Computed values

BaNi3O7 (space group R-3), (0001) surface, slab: large | learned potential, on a structure that it relaxed and DFT didn't | adsorption energy of OH by a learned potential, on a structure that it relaxed and DFT didn't 1.67 eV
tetragonal CuF3Sr2Te (space group P4/nmm) | r2SCAN meta-GGA | energy of formation -3.02 eV/atom
rhombohedral AlGeMgNdTe2 (space group R-3m) | r2SCAN meta-GGA | density 5.14 g/cm³ | energy above competing phases 122 meV/atom
ZnInGeAs3 (space group Cm), (100) surface | r²SCAN+rVV10 | surface energy 0.81 J/m2
(3 1 0) t-lanthanum vanadate surface | r2SCAN meta-GGA | surface energy 0.66 J/m2
orthorhombic Ag2F2SSeSr2 (space group Pmma) | DD-RSH-CAM with spin-orbit coupling | theoretical band gap 2.93 eV
monoclinic S8Si3Zr (space group P21/c) | r²SCAN+rVV10 | shear modulus 14 GPa | Young's modulus 35 GPa
ZrCuSiAs-type LaZnAsO (space group P4/nmm) | evGW0 | theoretical band gap 1.77 eV; vs measured: band gap 1.5 eV (tetragonal ZrCuSiAs-type, quoted from earlier work)